DFT results

NiPt in Pm-3m, at 1.5 GPa
functional: r2SCAN meta-GGA
density of states within about 0.2 eV of the Fermi level: 1.412 states/eV per atom
mean Fermi velocity: 3.731 10⁵ m/s

MgEr in Pm-3m
functional: GGA-PBEsol
volume: 27 Å³ per atom
measured: volume 26.49 Å³/atom (diffraction)

rhombohedral K4BeAs2 (potassium beryllium arsenide) in R-3m, No. 166
functional: GGA-PBEsol
mean electron mass: 0.26 electron masses

monoclinic HfTaNb2C4 (hafnium tantalum niobium carbide) in C2/m, No. 12, -2% biaxial strain in the (001) plane
functional: GGA-PBEsol
volume: 11 Å³ per atom